Computed values

With HSE06, we obtain for CsCaHfF7 (Cmcm, orthorhombic) a theoretical band gap of 8.91 eV.
With DD-r2SCANH with spin-orbit coupling, we obtain for YWO4Br (C2/m, monoclinic) a theoretical band gap of 4.47 eV.
With HSE06, we obtain for Be4TeSe3 (R3m, rhombohedral) a theoretical band gap of 2.57 eV.
Calculations on RbLuS2 (R-3m, rhombohedral) with an optimally tuned hybrid with spin-orbit coupling yield a theoretical band gap of 3.91 eV. As measured, RbLuS2 (R-3m) has an optical gap of 4.0 eV (at room temperature, from photoluminescence excitation spectra, on an Eu-doped single crystal).